Relaxed structures from a DFT study of Ir on Sb's site in Sb2Se3 (Pnma)

They can include metastable forms and reference structures, such as a clean host or a free molecule. Learned potentials proposed many of the starting structures, and made any amorphous part.

A periodic cell (IrSb23Se36, charge +4), relaxed in DD-RSH-CAM with forces of up to 0.12 eV/Å left:
60
Lattice="0 0 -11.609 0 -11.9659 0 -12.0115 0 0" pbc="T T T"
Sb -4.279 -9.025 -11.469
Sb -4.381 -1.198 -11.458
Sb -4.215 -5.115 -11.191
Se -1.34 -10.875 -10.895
Se -10.347 -4.806 -10.939
Se -10.642 -0.884 -10.665
Se -10.198 -9.242 -10.375
Se -6.555 -9.104 -10.305
Se -6.625 -5.107 -10.261
Se -6.609 -1.125 -10.197
Se -3.38 -11.123 -9.772
Se -3.442 -7.115 -9.539
Se -3.462 -3.113 -9.521
Sb -11.794 -2.981 -9.52
Ir -11.577 -11.001 -9.273
Sb -11.674 -7.07 -9.286
Se -9.302 -10.35 -8.496
Se -9.594 -3.014 -8.016
Sb -5.609 -3.006 -7.972
Sb -5.568 -7.082 -7.886
Se -9.481 -6.792 -7.916
Se -0.648 -0.691 -7.765
Se -0.461 -9.178 -7.72
Sb -5.974 -10.996 -7.371
Se -0.713 -5.054 -7.179
Se -4.445 -0.997 -6.637
Se -4.427 -9.071 -6.497
Se -4.463 -5.089 -6.535
Sb -10.543 -0.925 -6.294
Sb -10.27 -8.877 -6.242
Sb -10.266 -4.787 -6.201
Se -7.638 -11.073 -5.274
Se -7.543 -7.13 -5.311
Sb -1.951 -6.565 -5.342
Se -7.538 -3.146 -5.313
Sb -1.966 -10.918 -5.085
Sb -1.915 -2.719 -5.097
Se -11.376 -2.63 -4.477
Se -11.46 -10.892 -4.448
Se -11.498 -7.038 -4.329
Sb -6.388 -5.114 -4.005
Sb -6.453 -9.035 -3.832
Sb -6.464 -1.218 -3.751
Se -2.346 -4.724 -3.515
Se -2.619 -9.02 -3.34
Se -2.638 -0.855 -3.347
Sb -0.247 -8.683 -2.405
Se -8.597 -9.124 -2.293
Se -8.512 -5.114 -2.344
Se -8.636 -1.1 -2.303
Se -5.406 -7.105 -1.684
Se -5.415 -3.109 -1.724
Se -5.436 -11.128 -1.639
Sb -11.773 -4.823 -1.568
Sb -0.385 -0.767 -1.19
Se -1.223 -6.813 -0.779
Sb -7.765 -3.17 -0.551
Se -1.476 -3.012 -0.578
Sb -7.76 -11.087 -0.491
Sb -7.709 -7.093 -0.515
